Simulation summary

Compound	Symmetry	Theory	Calculated band-gap energy [eV]	observed
trigonal MoSSe	P3̄m1	HSE	1.29	MoSSe (P3m1): band gap 1.96 eV (film, 1 layer, 13 K, scanning tunnelling spectroscopy)
CuGaI4	I-4	DD-RSH-CAM with spin-orbit coupling	3.43	-
Na2UO4	Cmmm	r²SCAN	2.28	-
hexagonal CoN₃Sr₃	P6₃/m	HSE	1.14	-
trigonal GaYZn	P3̄m1	r²SCAN	0.00	-
orthorhombic Au₃Rb₂	Immm	r²SCAN	0.00	-
cubic BaInNbO₆Sr	F4̄3m	G0W0 with spin-orbit coupling	5.60	-
BaCa3Zr4O12	R-3	r²SCAN	4.30	-